Computed values

## rock-salt ThC (space group Fm-3m)
DFT (PBEsol) results
formation energy from the elements: -0.28 eV atom⁻¹
measured: formation enthalpy = -123.8 kJ/mol, or -0.6418 eV/atom (298 K, standard enthalpy of formation)

## Rb4Ge(P2S6)2 (space group C2/c)
RPBE results
formation energy from the elements: -0.67 eV atom⁻¹

## Li2B4O7 (space group I41cd)
DFT (PBE) results
formation energy from the elements: -2.42 eV atom⁻¹
measured: formation enthalpy = -3363.9 kJ/mol

## Eu3Fe5O12 (space group Ia-3d)
r²SCAN+U results
unit cell dimension a: 12.519 Å
measured: a = 12.52 Å (garnet, 298 K)

## antifluorite Rb2O
rev-vdW-DF2 results
formation energy from the elements: -1.07 eV atom⁻¹
measured: formation enthalpy = -339 kJ/mol (298 K)

## AlSb (space group F-43m), at the r2SCAN+rVV10 geometry
G0W0@r²SCAN, plus r²SCAN's shift by spin-orbit coupling results
theoretical band gap: 1.78 eV
measured: band gap = 1.58 eV (sphalerite, 300 K, indirect)

## orthorhombic CrAs
rev-vdW-DF2 results
formation energy from the elements: -0.19 eV atom⁻¹

## CeRhAs (space group Pnma)
DFT (r2SCAN) results
formation energy from the elements: -1.25 eV atom⁻¹

## Ag2KSbS3 (space group P-1)
r²SCAN0 results
theoretical band gap: 3.61 eV

## cyclohexasulfur (S)
optB88-vdW results
theoretical smallest valence-to-conduction band separation at the same k-point: 1.95 eV

## CrCl3 (space group C2/m)
optB86b-vdW results
unit cell dimension a: 5.959 Å
unit cell dimension b: 10.318 Å
lattice constant c: 6.075 Å
interaxial angle β: 108.53 degrees
measured: a = 5.967, b = 10.332, c = 6.131 Å (single crystal, 293 K, single-crystal X-ray diffraction, on the paper's own axes)

## MgCu2-type Pt2Nd
r²SCAN-L results
volume per atom: 19.8 Å3/atom
measured: volume = 18.98 Å³/atom (diffraction)

## β-SiC
revPBE results
remark: without LO-TO splitting
maximum zone-center phonon frequency (no LO-TO splitting): 769 1/cm
measured: highest zone-centre phonon = 797.5 cm⁻¹ (3C (zinc blende), 292 K, FTIR reflectance)

## Be12Ti (space group I4/mmm)
r²SCAN+D4 results
formation energy from the elements: -0.16 eV atom⁻¹

## mullite-type Fe4Bi2O9
AM05 results
unit cell dimension a: 7.967 Å
unit cell dimension b: 8.451 Å
lattice constant c: 5.947 Å
measured: a = 7.976, b = 8.444, c = 6.006 Å (orthorhombic Pbam, 300 K, neutron powder diffraction, on the paper's own axes)

## FeDyO3 (space group Pnma)
DFT (PBE) results
formation energy from the elements: -2.42 eV atom⁻¹
measured: formation enthalpy = -1370 kJ/mol (298.15 K, solid-state electrochemical cells and DSC)

## tetragonal Mn2Sb (space group P4/nmm)
revTPSS results
m_spin(Mn): 3.38 Bohr magnetons
measured: ordered moment = 3.87 μB (Cu2Sb type, for Mn, M(II) site)

## zinc-blende ZnSe (space group F-43m)
PET-OMAD, Reuss's bound at 300 K, on a structure that the potential relaxed and DFT didn't results
bulk modulus K: 60 GPa
measured: bulk modulus = 61.8 GPa

## Cr3B4 (space group Immm)
RPBE results
volume per atom: 8.1 Å3/atom
measured: volume = 8.20 Å³/atom (diffraction)

## NdB6 (space group Pm-3m)
vdW-DF3-opt2 results
volume per atom: 10.0 Å3/atom
measured: volume = 10.05 Å³/atom (diffraction)

## c-Zr3N4, at the r²SCAN equilibrium geometry
DD-r²SCANH with spin-orbit coupling results
theoretical band gap: 1.50 eV
measured: band gap = 1.6 eV (cubic Th3P4 type, direct; spectroscopy combined with theory, soft X-ray spectroscopy)

## ZnHo2BaO5 (space group Pnma)
HSEsol results
volume per atom: 13.2 Å3/atom
measured: volume = 13.85 Å³/atom (diffraction)

## FeB-type TiSi (space group Pnma)
revTPSS results
volume per atom: 14.6 Å3/atom

## NaB3O5 (space group P21/c)
PET-OMATPES (a learned potential that was trained on r²SCAN), at its own relaxed structure and not DFT's results
volume per atom: 11.0 Å3/atom
measured: volume = 11.12 Å³/atom (diffraction)

## B2 AlFe
r²SCAN+rVV10, Reuss's bound, as under hydrostatic pressure results
bulk modulus K: 105 GPa
measured: bulk modulus = 152 GPa (B2)

## wolframite-type MgMoO4 (space group P2/c)
HSE06+D3 results
unit cell dimension a: 4.650 Å
unit cell dimension b: 5.638 Å
lattice constant c: 4.843 Å
interaxial angle β: 90.03 degrees

## phenakite-type MoLi2O4
PBE+U results
static dielectric constant κ: 5.6
measured: static permittivity = 5.61 (rhombohedral R-3, ceramic, microwave frequency, cold sintered, 95.7% dense)

## hcp Tl
rVV10 results
C33: 50.7 GPa
C44: 7.4 GPa
C66: 3.7 GPa
measured: C33 = 52.8 GPa (hexagonal, single crystal, 298 K, adiabatic), C44 = 7.2 GPa (α-Tl, hcp), C66 = 2.7 GPa (hexagonal, single crystal, 298 K)

## dolomite CaMgC2O6 (space group R-3)
hybrid DFT (HSE06) results
unit cell dimension a: 4.807 Å
lattice constant c: 16.096 Å
measured: a = 4.808, c = 16.01 Å (dolomite, hexagonal axes)

## MnPSe3 (space group R-3)
BLYP results
remark: it relaxed far from the starting structure; in its own antiferromagnetic order
total magnetic moment per atom: 0.00 Bohr magnetons per atom

## skutterudite Ru4PrP12
optB88-vdW results
shear modulus (isotropic average): 99.6 GPa
isotropic modulus of elasticity E: 247 GPa
Poisson coefficient ν in the isotropic approximation: 0.239
C11: 289 GPa
C12: 91.6 GPa
C13: 91.6 GPa

## palmierite-type Sr3P2O8
HSEsol results
unit cell dimension a: 5.343 Å
lattice constant c: 19.610 Å
measured: a = 5.39, c = 19.79 Å